Simulation summary

At the DFT-LDA level, zincblende cadmium sulfide shows a cell volume per atom of 23.9 A^3/atom. Experimentally, CdS (F-43m) has a volume of 24.81 Å³/atom (diffraction). According to MS2, CuInTe2 (I-42d) has a cell volume per atom of 29.6 A^3/atom. In the lab, CuInTe2 (I-42d) shows a volume of 29.33 Å³/atom (diffraction). According to PBE+D3, tetragonal YLF (I41/a, #88) has a cell volume per atom of 12.1 A^3/atom. As measured, it has a volume of 11.93 Å³/atom (diffraction). According to HSE06+D3, KAg2PS4 (I-42m) has a cell volume per atom of 21.6 A^3/atom. In the lab, it shows a volume of 22.56 Å³/atom (diffraction). At the r²SCAN level, monoclinic Ca5(BO3)3F (Cm, #8) shows a cell volume per atom of 12.6 A^3/atom. Experimentally, Ca5(BO3)3F (Cm) has a volume of 12.59 Å³/atom (diffraction). According to r²SCAN+rVV10, B2 thallium chloride has a cell volume per atom of 27.3 A^3/atom. In experiments on it, the volume is 29.68 Å³/atom (diffraction). At the BEEF-vdW level, cubic cobalt diselenide (Pa-3, #205) shows a cell volume per atom of 17.3 A^3/atom. In experiments on CoSe2 (Pa-3), the volume is 16.76 Å³/atom (diffraction). According to SCAN, C15 ScIr2 (Fd-3m, #227) has a cell volume per atom of 16.2 A^3/atom. As measured, it has a volume of 16.53 Å³/atom (diffraction). According to rev-vdW-DF2, hexagonal Pd2Ge has a cell volume per atom of 15.1 A^3/atom. At the SCAN level, Li2Pt3B (P4332) shows a cell volume per atom of 12.7 A^3/atom. Experimentally, it has a volume of 12.84 Å³/atom (diffraction). According to rVV10, cotunnite-type calcium hydride (Pnma, #62) has a cell volume per atom of 11.7 A^3/atom. In experiments on CaH2 (Pnma), the volume is 12.25 Å³/atom (150 K, diffraction). According to r²SCAN+rVV10, orthorhombic lithium borohydride has a cell volume per atom of 8.3 A^3/atom.